We ran LDA on Ag2MgC2O6 (R-3) and found that its volume per atom is 10.6 Å³/atom.
We ran PET-OMat-S (machine-learned potential) on hexagonal tungsten disilicide (P6222) ((0001)-plane biaxial strain: -1.2%) and found that its volume per atom is 13.4 Å³/atom. Experiment gives unstrained WSi2 (I4/mmm) a volume of 13.48 Å³/atom (diffraction).